GeSi5C5Sn in No. 156, at 5 GPa by BLYP → V/N 12.9 Å^3/atom
Be4Na4As3P in No. 44 by PET-MAD-S 1.6+D3(BJ) (machine-learned potential) → V/N 17.7 Å^3/atom
PdPtSr4 in No. 12 by r2SCAN → V/N 39.5 Å^3/atom
TiAu2Cu in P4/mmm by HSE06 → V/N 15.9 Å^3/atom
HgPb6S6Se in No. 160 by PBEsol → V/N 32.6 Å^3/atom
ZnMg5O6 in No. 123, at 1.5 GPa by PET-MAD-S 1.6 (machine-learned potential) → V/N 9.3 Å^3/atom
AlIr2ZrY in No. 119, +2.4% uniaxial strain parallel to [001] by HSE06 → V/N 19.9 Å^3/atom
Te2O3F2 in No. 2, (001)-plane biaxial strain: +2% by r2SCAN+D4 → V/N 14.9 Å^3/atom
InCuAuPd in No. 47 by BLYP → V/N 17.9 Å^3/atom
Zn2SSe in P-4m2, +0.8% biaxial strain in the (001) plane by PET-OMAD-S (machine-learned potential) → V/N 20.9 Å^3/atom
SiGe in No. 187, (0001)-plane biaxial strain: +1% by Tersoff (force field) → V/N 21.6 Å^3/atom
Sc2TmO4I in No. 123 by HSE06 → V/N 16.0 Å^3/atom
Cd2Zn2S3Se in Cmm2 by WC → V/N 22.6 Å^3/atom
In2MgSc3 in No. 123 by PBEsol → V/N 21.8 Å^3/atom
Co4Mn3Ge in No. 139, (100)-plane biaxial strain: +0.8% by HSE06 (remark: doubtful) → V/N 13.2 Å^3/atom
KLiSO4 in No. 82 by MACE-MPA-0 (machine-learned potential) → V/N 16.6 Å^3/atom; vs expt.: KLiSO4 (P63): volume = 14.12 Å³/atom (diffraction)